Bi2STeCl2 [P3m1], +2% uniaxial strain along [0001]
functional: MGGAC
calculated minimum vertical band gap: 1.754 eV

As₂CdCsK₂Rb [R3m, No. 160]
functional: B1WC
calculated minimum vertical band gap: 1.513 eV

paratellurite (tellurium(IV) oxide), -1.2% [100] uniaxial strain
functional: r2SCAN
calculated minimum vertical band gap: 3.507 eV
expt.: unstrained TeO2 (alpha-TeO2 (paratellurite), P41212): smallest direct gap = 3.79 eV (powder, diffuse reflectance spectroscopy)

FGeLaN₂ [Cmcm, No. 63], -2.4% [100] uniaxial strain, lateral dimensions fixed
functional: GW (G₀W₀@r²SCAN)
calculated minimum vertical band gap: 2.846 eV

GeRu₄Si₃ [R3, No. 146], at 8 gigapascals
functional: optB86b-vdW
calculated minimum vertical band gap: 0.281 eV

Br₆PbRbTl [P312, No. 149], biaxial ε_∥ = +0.75%, (112̄0) plane
functional: HSE06
calculated minimum vertical band gap: 2.472 eV

Cd₂MgSSeTe [Cm, No. 8], biaxial ε_∥ = +2%, (001) plane
functional: PBEsol
calculated minimum vertical band gap: 0.992 eV

NaS₂TlZn [C2/m, No. 12]
functional: GW (G₀W₀@HSE06)
calculated minimum vertical band gap: 2.826 eV

Ba₂HfS₂Se₂ [I4/mmm, No. 139]
functional: r²SCAN+rVV10
calculated minimum vertical band gap: 1.025 eV

Ba₂CaGeTe₄ [P2/m, No. 10], lattice fixed to that of Ba₂CaSnTe₄
functional: r2SCAN
calculated minimum vertical band gap: 2.072 eV

F₃Na₃O₃Te [R3, No. 146], at 3 gigapascals
functional: RS-DDH
calculated minimum vertical band gap: 7.077 eV

SnClI [Pnma]
functional: GLLB-SC
calculated minimum vertical band gap: 3.887 eV

GeK₂Mg₃P₄ [C222, No. 21]
functional: HSE06
calculated minimum vertical band gap: 2.071 eV

Ca₃MgO₄ [Pmmm, No. 47]
functional: HSE06
calculated minimum vertical band gap: 5.687 eV

InSbTe₃ [P2₁/m, No. 11], lattice fixed to that of BiSbTe₃
functional: HSE06
remark: doubtful
calculated minimum vertical band gap: 0.893 eV

AgHg2InSe4 [I-42m], -3% biaxial strain in the (001) plane, other dimensions held
functional: HSE06
calculated minimum vertical band gap: 0.495 eV
strain energy: 19.05 meV/atom
avg. in-plane stress (+ = tension): -3.756 GPa

BaN₃V [Cmcm, No. 63], at 16 gigapascals
functional: HSE06
remark: doubtful
calculated minimum vertical band gap: 0.409 eV

GeSe₃Sr₂ [P3̄m1, No. 164]
functional: HSE06
calculated minimum vertical band gap: 2.242 eV

tin(II) oxide [Pmn2₁, No. 31], shear strain of +1.5% between the [100] and [010] directions
functional: rVV10
calculated minimum vertical band gap: 2.023 eV
expt.: unstrained SnO (P4/nmm): smallest direct gap = 2.5 eV

MgHgZn2Se4 [P-4m2], -4.5% biaxial strain in the (001) plane
functional: r²SCAN50
remark: doubtful: differences from other cells or methods may come from unequal k-meshes, smearings or other settings
calculated minimum vertical band gap: 4.029 eV

As₃Ga₄P [P4̄m2, No. 115], lattice fixed to that of Al₄PAs₃
functional: revM06
calculated minimum vertical band gap: 2.974 eV
expt.: As3Ga4P (alloy, F-43m): band gap = 1.72 eV (film, photoluminescence)

Al2PAs [P3m1]
functional: HSE06
calculated minimum vertical band gap: 2.739 eV

BiLi₂O₆Ta [R3, No. 146], (0001) in-plane biaxial strain of +1.5%, no out-of-plane cell relaxation
functional: r²SCAN+rVV10
calculated minimum vertical band gap: 2.220 eV

B₂GeMgO₆ [R3̄, No. 148]
functional: HISS+SOC
calculated minimum vertical band gap: 7.924 eV